## Ba₃InSe₄Br (space group Fmmm, no. 69)
HSE12s results
calculated widest gap near the Fermi level: 3.165 eV
calculated gap between filled and empty levels: 3.165 eV

## TaNbO₅ (tantalum niobium oxide) (space group P2/m, no. 10), neutral tantalum-on-niobium antisite, 28-atom host supercell
HSE06 hybrid DFT results
calculated widest gap near the Fermi level: 3.434 eV
calculated gap between filled and empty levels: 3.434 eV

## B4PAs2Sb (space group R3m), neutral B-on-Sb antisite, 32-atom cell
r²SCAN+D4 results
calculated widest gap near the Fermi level: 0.381 eV
calculated gap between filled and empty levels: 0.000 eV

## FeSi2 (space group Cmce)
RS-DDH results
calculated widest gap near the Fermi level: 1.166 eV
calculated gap between filled and empty levels: 1.166 eV
expt.: band gap = 0.87 eV (direct, optical absorption)

## zinc selenogallate (space group P-42m, no. 111), cadmium substitutional on zinc, Cd doping level: 16.7%
DFT (PBEsol) results
calculated widest gap near the Fermi level: 1.175 eV
calculated gap between filled and empty levels: 1.175 eV
expt.: undoped ZnGa2Se4 (phase not stated): band gap = 2.2 eV (298 K, approximate value)

## LaBS₃ (space group C2/m, no. 12), silicon substitutional on boron, on 1 of 8 sublattice sites
r2SCAN meta-GGA results
calculated widest gap near the Fermi level: 2.196 eV
calculated gap between filled and empty levels: 0.000 eV
expt.: undoped LaBS3 (Pna21): band gap = 2.9 eV (powder, diffuse reflectance)

## Mg₂TeCl₂ (space group R-3m, no. 166), bismuth substitutional on tellurium, on 1 of 7 sublattice sites
r²SCAN+D4 results
remark: doubtful: the moment doesn't fit the electron count, so bands are partly filled on this k-mesh
calculated widest gap near the Fermi level: 1.189 eV
calculated gap between filled and empty levels: 0.000 eV

## cristobalite-type germanium(IV) oxide (space group P4₁2₁2, no. 92), nickel substitutional on germanium, on 1 of 8 sublattice sites
PBEsol+U results
remark: doubtful
calculated widest gap near the Fermi level: 1.332 eV
expt.: undoped GeO2 (rutile, P42/mnm): band gap = 4.68 eV (10 K, optical absorption)

## ordered CdS₀.₅Se₀.₅ (space group Pmm2, no. 25), neutral cadmium vacancy (site 2 of 6), 32-atom host supercell
HSE06 hybrid DFT results
calculated widest gap near the Fermi level: 1.814 eV
calculated gap between filled and empty levels: 0.000 eV

## ordered Cd₀.₂Zn₀.₈O (space group I-4m2, no. 119), mercury substitutional on zinc (site 1 of 2), on 1 of 20 sublattice sites
HSE06 hybrid DFT results
calculated widest gap near the Fermi level: 1.721 eV
calculated gap between filled and empty levels: 1.721 eV

## PbBrI (space group R-3m, no. 166)
GW (G0W0@PBEsol) results
calculated widest gap near the Fermi level: 2.863 eV
calculated gap between filled and empty levels: 2.863 eV

## cubic NaO₃Cl, magnesium substitutional on sodium, on 1 of 8 sublattice sites
DFT (PBEsol) results
calculated widest gap near the Fermi level: 4.170 eV
calculated gap between filled and empty levels: 0.126 eV

## InGa6P7 (space group R3m), neutral In-on-P antisite (site 4 of 7), 42-atom cell
r2SCAN meta-GGA results
remark: doubtful: the moment doesn't fit the electron count, so bands are partly filled on this k-mesh
calculated widest gap near the Fermi level: 0.439 eV
calculated gap between filled and empty levels: 0.000 eV

## Cd₂ZnSSe₂ (space group Pm, no. 6)
r2SCAN meta-GGA results
calculated widest gap near the Fermi level: 1.177 eV
calculated gap between filled and empty levels: 1.177 eV

## half-Heusler TaIrGe, ruthenium substitutional on iridium, on 1 of 8 sublattice sites
DFT-LDA results
calculated widest gap near the Fermi level: 0.705 eV
calculated gap between filled and empty levels: 0.000 eV
expt.: undoped TaIrGe (cubic half-Heusler (LiAlSi-type), F-43m): band gap = 1.64 eV (ceramic, 300 K, UV-vis diffuse reflectance)

## silicon(IV) oxide (space group I-42d, no. 122), cadmium substitutional on silicon, on 1 of 16 sublattice sites
HSE06 hybrid DFT results
calculated widest gap near the Fermi level: 5.239 eV
calculated gap between filled and empty levels: 0.456 eV
net spin moment of the cell: 2 μB
largest spin moment on one atom: 0.353 μB
expt.: undoped SiO2 (quartz, P3121): band gap = 9.0 eV (approximate)